DFT results

r2SCAN+rVV10 run on Cl6 K1 Os1 (No. 12) finished: magnetic moment = 0.00 μB/atom
r²SCAN run on H1 Na1 S1 (No. 44) finished: density = 1.77 g/cm³, energy above competing phases = 23 meV/atom, cohesive energy = 2.91 eV/atom [measured: H1 Na1 S1 (R-3m): density = 1.79 g/cm³ (given as specific gravity)]
DD-r2SCANH with spin-orbit coupling run on Cl2 Cs2 I4 Ti1 (No. 139) finished: excess of the least direct gap over the band gap by DD-r2SCANH = 0.06 eV
PBEsol+DMFT at 600 K, paramagnetic run on Mn1 N4 Ta2 (No. 227), double counting: following, kelvin: 600 finished: paramagnet's gap by DMFT = 0.5 eV, paramagnet's largest lasting local moment along one axis by DMFT = 4.7 μB, largest instantaneous local moment along one axis by DMFT = 4.69 μB
r²SCAN run on ordered TlW1.5Mo1.5Te3 (No. 174) finished: formation energy = -0.26 eV/atom
r²SCAN run on LaBi2O4I (P4/mmm) finished: volume = 19.7 Å³/atom [measured: volume = 19.32 Å³/atom (diffraction)]
r2SCAN+rVV10 run on Ba1 Cd1 Te2 (No. 122) finished: volume = 37.0 Å³/atom
the RPA on formation and cohesion (on PBEsol's orbitals) run on B2 Ba1 Rh3 (No. 191) finished: cohesive energy by the RPA = 5.28 eV per atom, formation energy by the RPA = -0.45 eV per atom
r2SCANh run on Bi1 Lu1 O3 (No. 148) finished: calculated band gap = 4.05 eV
r2SCAN+rVV10 run on Bi3 Br3 O4 Tl2 (No. 123) finished: magnetic moment = 0.00 μB/atom
r²SCAN run on Fe1 O4 Sb1 (No. 109), transition: Néel finished: energy of disordered spins above the order = 58 meV per spin, share of their size that disordered spins keep = 101 %, change of pressure as the spins disorder = 0.4 GPa
DD-r2SCANH with spin-orbit coupling run on H2 Sr1 (No. 225) finished: calculated band gap = 2.88 eV
r²SCAN run on Bi3 Li5 Mg1 Yb1 (No. 107) (remark: the magnetic order is undecided) finished: largest atomic moment = 0.16 μB, magnetisation = 0.01 T, size of the spin polarisation at Fermi level = 90 %, lead of parallel spins over the best other order = 3 meV per magnetic atom
GLLB-SC run on Bi2 F6 I1 Rb1 (No. 164) finished: calculated excess of the least direct gap over the band gap in GLLB-SC = 0.48 eV
r²SCAN run on YHf4TaGa4 (Pm) finished: density = 10.71 g/cm³, energy above competing phases = 124 meV/atom, cohesive energy = 5.32 eV/atom, states at Fermi level = 0.84 per eV per atom
r2SCAN+D4 run on Br6 Ta1 Te2 (No. 2) finished: formation energy = -0.76 eV/atom